Simulation summary

Task: estimate the DFT (PBEsol) result for ordered GaAs0.2Sb0.8(100) in I-4, tetragonal (14.3 Å film).
Answer: E_vac − E_CBM 4.22 eV

Q: What does DFT (PBEsol) give for rutile-type ZrO2(100) (9.7 Å film)?
A: The E_vac − E_CBM is 3.61 eV.
Experimentally, ZrO2 (phase not stated) has an electron affinity of 2.4 eV.

Task: estimate the rev-vdW-DF2 result for a 2D form of O3 Pb2 Sn1 in P21/m, monoclinic (2 layers).
Answer: E_vac − E_CBM 2.83 eV

Task: estimate the rev-vdW-DF2 result for a sheet of SnGeSe2 in Pmc21 (2 layers) (remark: doubtful).
Answer: E_vac − E_CBM 3.46 eV

Q: What does BLYP give for Mg1 Nb1 O6 Ta1(100) in P-421m, tetragonal (9.5 Å film)?
A: The E_vac − E_CBM is 4.96 eV.

Q: What does HSE06@PBE give for a 2D form of ordered In0.5Ga0.5Se0.5Te0.5 in P3m1, trigonal (3 layers) (remark: doubtful)?
A: The E_vac − E_CBM is 4.38 eV.

Task: estimate the DFT (PBE) result for the (010) surface of Si2N2O in Cmc21 (8.3 Å film).
Answer: E_vac − E_CBM 3.51 eV

Q: What does DFT (PBE) give for In3 Sc1 Te4(100) in I-42m, tetragonal (4.1 Å film)?
A: The E_vac − E_CBM is 4.29 eV.

Task: estimate the DFT (PBE) result for the (0001) facet of low quartz (SiO2) (5.5 Å film).
Answer: E_vac − E_CBM 4.62 eV
Measurements on SiO2 (amorphous) find an electron affinity of 0.9 eV (298 K).

Task: estimate the DFT (PBEsol) result for the (010) surface of Ga2Al3P3As2 in Cm (3.9 Å film).
Answer: E_vac − E_CBM 3.81 eV

Task: estimate the revPBE result for the (010) surface of TiGeO4 in Cmmm (16.3 Å film).
Answer: E_vac − E_CBM 6.37 eV

Q: What does DFT (PBE) give for a sheet of SbP (under +4.5% of biaxial strain in its plane) (remark: doubtful)?
A: The E_vac − E_CBM is 4.27 eV.

Task: estimate the HSE06@PBE result for ordered GaP0.5As0.5(11-20) in P3m1, trigonal (3.9 Å film).
Answer: E_vac − E_CBM 3.50 eV

Q: What does DFT-LDA give for As6 Ga5 In1(010) in Cm, monoclinic (18.2 Å film)?
A: The E_vac − E_CBM is 4.34 eV.

Task: estimate the DFT (PBE) result for the (110) surface of anatase TiO2 in I41/amd (12.0 Å film).
Answer: E_vac − E_CBM 4.56 eV
As measured, TiO2 (anatase, I41/amd) has an electron affinity of 4.1 eV (conduction band minimum relative to vacuum).

Task: estimate the DFT (PBEsol) result for ordered K0.6Na0.4Cl(010) in Immm, orthorhombic (6.1 Å film).
Answer: E_vac − E_CBM 1.37 eV

Q: What does DFT (PBEsol) give for Li2 O1(111) in Fm-3m, cubic (15.9 Å film)?
A: The E_vac − E_CBM is 0.90 eV.

Task: estimate the DFT (PBEsol) result for ordered Mg0.2Hg0.6Zn0.2Te(100) in Imm2, orthorhombic (6.8 Å film).
Answer: E_vac − E_CBM 4.01 eV

Q: What does HSE06@PBE give for ordered Ge0.5Si0.5O2(010) in Pc, monoclinic (7.1 Å film)?
A: The E_vac − E_CBM is 4.44 eV.

Q: What does DFT (r2SCAN) give for ordered Ga0.5Al0.5Sb0.25As0.75(11-20) in R3m, rhombohedral (10.4 Å film)?
A: The E_vac − E_CBM is 4.24 eV.

Q: What does WC give for epsilon-In2S3(10-11) (5.5 Å film)?
A: The E_vac − E_CBM is 4.70 eV.

Q: What does DFT-LDA give for a 2D form of O2 Pt1 Zn1 in P4/nmm, tetragonal (1 layer)?
A: The E_vac − E_CBM is 5.32 eV.

Q: What does DFT-LDA give for a (110) film of BPC2 (about 11 Å thick ({112} on the underlying tetragonal axes), with In for the outermost B)?
A: The E_vac − E_CBM is 4.68 eV.

Task: estimate the optB88-vdW result for a 2D form of In1 Se1 in R3m, rhombohedral (2 layers).
Answer: E_vac − E_CBM 4.94 eV
Measurements on In1 Se1 (layered, R3m) find an electron affinity of 4.45 eV (few layers).